PET-MAD-S 1.6 (machine-learned potential) gives rhombohedral GaAlAsSb (space group R3m, No. 160) an elastic stiffness constant C$_{44}$ of 30.33 GPa.

DFT (r2SCAN) gives rhombohedral Li$_{3}$Fe$_{3}$TiO$_{8}$ (space group R$\bar{3}$m, No. 166) a highest spin moment of any atom of 4.100 μB.

DFT-PBEsol gives hexagonal Au$_{2}$AlSn (space group P$\bar{6}$m2, No. 187) (-1.5% [0001] uniaxial strain) a computed bandgap of 0.00 eV.

DFT-PBEsol predicts that tetragonal Pt$_{2}$NBr (space group P$\bar{4}$m2, No. 115) has an average volume per atom of 16.2 A^3/atom.

DFT-PBEsol gives tetragonal lanthanum oxyfluoride a computed bandgap of 4.66 eV.

DFT-PBE predicts that orthorhombic niobium pentoxide (space group Pbam, No. 55) has an energy relative to the I4/mmm phase of -63.48 meV atom⁻¹.

DFT-PBE predicts that Sc2TaBiN4 (space group P-6m2) (-3% uniaxial strain along [1-100]) has an average transverse strain of 0.784 %.

DFT-PBE predicts that rhombohedral Hf$_{4}$ZrC$_{4}$O (space group R3m, No. 160) (+0.8% [1$\bar{1}$00] uniaxial strain) has a computed bandgap of 0.00 eV.

PBE+D3(BJ) predicts that trigonal ordered MoS$_{1.5}$Se$_{0.5}$ (space group P3m1, No. 156) has a m$_{e}$* of 0.57 m₀.

PET-OMat-S (machine-learned potential) predicts that monoclinic Bi$_{2}$FeAlO$_{6}$ (space group C2/m, No. 12) has a bulk modulus B$_{0}$ of 119 GPa.

In the lab, YCu (Pm-3m) shows a = 3.477 Å (300 K). DFT-PBEsol gives B2 YCu a length of lattice vector a of 3.416 Å, a mass density of 6.349 g/cc and a mean nearest-neighbor separation of 2.959 Å.

DFT-PBEsol predicts that a sheet of SnGe5O3Se3 has a hole effective mass (harmonic mean over directions) of 0.734 m₀.